crystal	symmetry	case	measured	theory	remark	result
rhodium sesquioxide (Rh2O3)	R-3c, No. 167	-	a = 5.11, c = 13.83 Å (D5_1 type (corundum))	PBE0	-	a 5.105 Å; cell parameter along the c axis 13.843 Å
antifluorite Na2Se	Fm-3m	-	a = 6.823 Å (antifluorite)	DFT (LDA)	-	a 6.645 Å
L21 Ni2MnIn	-	-	saturation moment per atom = 1.085 μB (low-temperature magnetization)	rVV10	-	net magnetization 1.04 μB/atom
hcp technetium	P6_3/mmc, No. 194	-	bulk modulus = 281 GPa (hcp, polycrystal, 298 K)	PET-OMat, Reuss's bound at 300 K, on a structure that the potential relaxed and DFT didn't	-	B_0 270 GPa
Na2Zn3(SeO3)4	C2/c, No. 15	r²SCAN-relaxed geometry	-	G0W0 from r²SCAN	-	calculated VBM–CBM gap 6.35 eV
Cs3Sb2I9	P-3m1	-	band gap = 2.05 eV (layered perovskite)	PBE0	-	calculated VBM–CBM gap 2.65 eV
Sc-Au compound ScAu2	I4/mmm, No. 139	-	-	revPBE	-	volume per atom 19.1 Å3/atom
zircon erbium orthovanadate	-	-	C33 = 313 GPa (Brillouin scattering), C44 = 50.1 GPa (Brillouin scattering), C66 = 17.7 GPa (Brillouin scattering)	r²SCAN0	-	elastic modulus C33 358 GPa; elastic modulus C44 55.5 GPa; elastic modulus C66 21.7 GPa
chalcopyrite manganese germanium diarsenide	-	-	-	rev-vdW-DF2	-	spin moment per Mn atom 3.66 Bohr magnetons
modified-fluorite ruthenium oxide	-	-	-	vdW-DF2	-	net magnetization 0.00 μB/atom
double perovskite barium magnesium tungstate	-	-	-	r²SCAN+rVV10	the highest polar mode's	TO(Γ) frequency 601 cm-1
Ba3NiTa2O9	P-3m1	-	-	BLYP	in its own antiferromagnetic order	net magnetization 0.00 μB/atom
CrB	Cmcm	-	a = 2.969, b = 7.858, c = 2.932 Å (diffraction, on the paper's own axes)	vdW-DF2	-	a 2.978 Å; unit-cell edge length b 7.945 Å; cell parameter along the c axis 2.940 Å
SrHI3O9	P21/c	on the r2SCAN structure	-	mBJ	-	calculated minimum direct band gap 4.30 eV
Mg7Si4O14(OH)2	C2, No. 5	-	Mg7Si4O14(OH)2 (Pmma): volume = 9.28 Å³/atom (diffraction)	B3LYP	-	volume per atom 9.5 Å3/atom
SrCu2O2	I41/amd	-	-	DFT-r2SCAN	-	formation energy from the elements -1.52 eV atom⁻¹